Simulation summary

DFT-HSE06 run on Al5 As3 Se3 [Cm, monoclinic] finished: calculated least direct gap = 2.16 eV, calculated band gap with spin-orbit coupling = 2.13 eV
PBE0 run on F48 Fe1 In8 P7 [P1, triclinic] finished: calculated least direct gap = 4.40 eV, density = 3.04 g/cm³, energy above competing phases = 39 meV/atom
DFT-HSE06 run on Bi2 Mg4 O9 [P-3c1, trigonal] finished: calculated least direct gap = 2.84 eV
DFT-HSE06 run on BiTeO4 [Cc] finished: calculated least direct gap = 3.97 eV, calculated band gap with spin-orbit coupling = 3.67 eV
DFT-HSE06 run on Al4ZrO8 [C2/m] finished: calculated least direct gap = 5.08 eV, density = 3.89 g/cm³, energy above competing phases = 68 meV/atom
DFT-HSE06 run on Mo1 O6 Sr2 Zn1 [I4/m, tetragonal] finished: calculated least direct gap = 3.79 eV
DFT-HSE06 run on ScVO4 (scandium vanadate) [Cmcm, orthorhombic] finished: calculated least direct gap = 4.71 eV, density = 3.39 g/cm³, energy above competing phases = -25 meV/atom; vs observed: ScVO4 (I41/amd): optical gap 3.49 eV (77 K, lowest band of the luminescence excitation spectrum), density 3600 kg/m³
DFT-HSE06 run on Ca(OH)2 [P-3m1] finished: calculated least direct gap = 6.13 eV